Computed values

Q: What does PBE give for SrPb3 (Pm-3m)?
A: The average volume per atom is 32.1 A^3/atom.
Experimentally, SrPb3 (P4/mmm) has a volume of 30.84 Å³/atom (diffraction).

Q: What does PBEsol give for a (010)-oriented surface of monoclinic GeSi2N4 (P21/m, No. 11) (7.5 Å thick)?
A: The computed minimum vertical band gap is 0.939 eV.

Q: What does PBEsol give for rhombohedral CdZnAsI (R3m, No. 160)?
A: The lattice parameter a is 4.426 Å and the lattice parameter c is 21.38 Å.

Q: What does PBE give for a Zr_Bi center in a sheet of GeBiInTe4 (biaxially strained in plane by +1%, doped at 1 in 4) (remark: doubtful)?
A: The work function Φ is 4.55 eV.

Task: estimate the HSE06 result for a F_O center in tetragonal SrCu2O2 (I41/amd, No. 141) (doped with 12.5% fluorine) (remark: doubtful).
Answer: computed width of the largest electronic gap close to EF 0.861 eV
In the lab, undoped SrCu2O2 (I41/amd) shows a band gap of 3.3 eV (298 K).

Task: estimate the r2SCAN result for a Si_P center in rhombohedral B6P (R-3m, No. 166) (1-in-4 replacement).
Answer: lattice parameter a 6.002 Å, lattice parameter c 11.90 Å, doped-site bond distance d_avg, averaged over the 3 nearest neighbours 1.964 Å and ΔV/V (per-atom volumes) 1.409 %

Q: What does PBE give for a Li_Mg center in dolomite-type MgCdC2O6 (R-3, No. 148) (1-in-4 replacement)?
A: The net spin magnetic moment per cell is 1 μB and the highest spin magnetic moment among all atomic sites is 0.039 μB.

Task: estimate the PBE result for a sheet of PtS2.
Answer: ionization energy 6.34 eV

Q: What does PBEsol give for orthorhombic CdHgZnTe3 (Imm2, No. 44) (remark: doubtful: the gap is so narrow that the bands may be inverted)?
A: The harmonic average of the effective mass of holes over crystal directions is 0.057 m₀.

Q: What does PBE give for MgZnO2 (P3m1)?
A: The computed width of the largest electronic gap close to EF is 1.559 eV and the computed E_LUMO − E_HOMO is 1.559 eV.
In the lab, Mg0.5Zn0.5O (alloy) shows a band gap of 4.5 eV (film, metastable solid solution).

Task: estimate the r2SCAN result for a (100)-oriented surface of orthorhombic TiW2 (Fmmm, No. 69) (6.3 Å thick).
Answer: DOS near EF (about ±0.2 eV) 1.183 states/eV per atom

Task: estimate the LDA result for a (10-10)-oriented surface of hexagonal CuO (P63mc, No. 186) (8.1 Å thick).
Answer: surface energy per unit area 0.76 J/m^2

Task: estimate the PBEsol result for an Y_Ca center in CrB-type CaSi (Cmcm, No. 63) (1-in-16 replacement).
Answer: lattice parameter a 4.455 Å, b lattice parameter 10.63 Å, lattice parameter c 3.856 Å, doped-site bond distance d_avg, averaged over the 15 nearest neighbours 3.407 Å and ΔV/V (per-atom volumes) -0.734 %

Task: estimate the PET-MAD-S 1.6 (machine-learned potential) result for TaW6 (C2/m).
Answer: bulk modulus B0 220 GPa

Task: estimate the PBEsol result for a V_Cu^0 center in Cu (vs. pure elements, 27 atoms/cell).
Answer: formation energy 1.26 eV
Experiment gives Cu (Fm-3m) a vacancy formation energy of 1.17 eV (monovacancy, trapping model analysis, positron annihilation).

Task: estimate the r2SCAN result for a (10-10)-oriented surface of trigonal ordered Sn0.25Ge0.75 (P-3m1, No. 164) (slab thickness 3.6 Å, H-passivated).
Answer: E_vac − E_CBM 3.48 eV

Task: estimate the PBEsol result for Ta2GeSi3 (C2).
Answer: DOS near EF (about ±0.4 eV) 0.315 states/eV per atom

Q: What does r2SCAN+D4 give for a (11-20)-oriented surface of CuPt-ordered In0.5Ga0.5As (R3m, No. 160) (6.2 Å thick) (remark: doubtful: it includes the strain energy of another functional's geometry)?
A: The surface energy per unit area is 0.74 J/m^2.

Q: What does PBE+D3(BJ) give for a Zn_Al center (site 4 of 5) in monoclinic LiCuAl10O16 (P2/m, No. 10) (1-in-10 replacement) (remark: doubtful: it includes the strain energy of another functional's geometry)?
A: The ΔE_sub is 3.10 eV.

Q: What does PBEsol give for a Zr_Sc center in cubic Sc4Ir7Si6 (Im-3m, No. 229) (1-in-8 replacement)?
A: The DOS near EF (about ±0.4 eV) is 0.425 states/eV per atom.

Q: What does PBEsol give for a (100)-oriented surface of orthorhombic PtPdGeSi (Pmn21, No. 31) (3.6 Å thick) (remark: doubtful: it includes the strain energy of another functional's geometry)?
A: The surface energy per unit area is 1.34 J/m^2.

Q: What does r2SCAN give for trigonal Ti3Nb3Al2C4 (P-3m1, No. 164)?
A: The DOS near EF (about ±0.4 eV) is 0.301 states/eV per atom.

Task: estimate the PBE result for a (11-20)-oriented surface of hexagonal Hf2N2S (P63/mmc, No. 194) (5.4 Å thick).
Answer: E_vac − E_CBM 4.88 eV

Q: What does optB88-vdW give for a neutral Si interstitial in Sn2GeSi5 (P-42m) (32-atom cell, from the pure elements) (remark: doubtful: it includes the strain energy of another functional's geometry)?
A: The formation energy is 3.66 eV.